compound, symmetry, system, theory, remark, result, experiment
CdAgCu, I4mm, -, SOGGA, -, density of states within about 0.2 eV of the Fermi level 0.267 states/eV per atom, -
MoSi4Ti, "F222, No. 22", -, PBEsol, -, formation energy -0.6 eV/atom, -
Pt4SnZr, "F-43m, No. 216", -, r2SCAN, -, density of states within about 0.2 eV of the Fermi level 0.457 states/eV per atom, -
CaO2Sr, "R-3m, No. 166", ε_biax = -4.5% in the (11-20) plane, PET-OMat-S (machine-learned potential), -, mean lattice thermal conductivity at 300 K 9.249 W/(m K); lattice thermal conductivity across the c axis at 300 K 9.325 W/(m K); lattice thermal conductivity along the c axis at 300 K 9.098 W/(m K); mean lattice thermal conductivity at 300 K with a single isotope of each element 9.317 W/(m K), -
Si, Ia-3, +1.5% uniaxial strain along [001], TPSS, -, volume 18 Å³/atom, unstrained Si (Ia-3): volume 18.26 Å³/atom (diffraction)
wolframite-type GaTaO4, P2/c, -0.5% uniaxial strain along [100], r2SCAN, -, theoretical band gap 4.1 eV, "unstrained GaTaO4 (P2/c): band gap 4.61 eV (powder, diffuse reflectance)"
Hf2O7Sc2, "C2/m, No. 12", constrained to the In2Hf2O7 lattice, evGW@r²SCAN, -, theoretical band gap 6.7 eV, -
RbAgTe, P4/nmm, -, BEEF-vdW, -, formation energy -0.6 eV/atom, -
Ti2Y, "R-3m, No. 166", constrained to the YSc2 lattice, PBEsol+DMFT, -, largest lasting moment of a d shell in the paramagnet 0.410 μB; largest instantaneous moment of a d shell 1.762 μB; mass enhancement of the quasiparticles 1.273, -
CdMgSSe2Zn, "P1, No. 1", -, SevenNet-l3i5 (machine-learned potential), -, transverse speed of sound in a polycrystal 1.969 km/s; elastic Debye temperature 223.9 K, -
Al2HfPbSe6, "R-3, No. 148", -, PBEsol, -, shear modulus (Hill average) 25.17 GPa; Young's modulus (Hill average) 63.00 GPa; elastic constant C11 94.10 GPa; elastic constant C12 30.20 GPa; elastic constant C13 21.13 GPa; elastic constant C33 59.16 GPa, -
HfNPtZr, "P-6m2, No. 187", -, BLYP, -, density of states within about 0.2 eV of the Fermi level 0.744 states/eV per atom, -
AsCsH2, "Cm, No. 8", -, PBEsol, -, lattice constant a 6.939 Å; lattice constant b 6.339 Å; lattice constant c 4.246 Å; density 3.732 g/cm³; mean distance to the nearest neighbour 1.955 Å; β of the conventional cell 91.01 °, -
Cl2Cs, "C2/m, No. 12", constrained to the CsBr2 lattice, LDA, -, theoretical band gap 2.5 eV, -
AlAuCaMg, "Cmc2_1, No. 36", -, optB88-vdW, -, density of states within about 0.2 eV of the Fermi level 0.431 states/eV per atom, -
Pb3S2Se2Zn, "Pmm2, No. 25", -, r2SCAN, without LO-TO splitting, highest zone-center phonon frequency 273 cm-1, -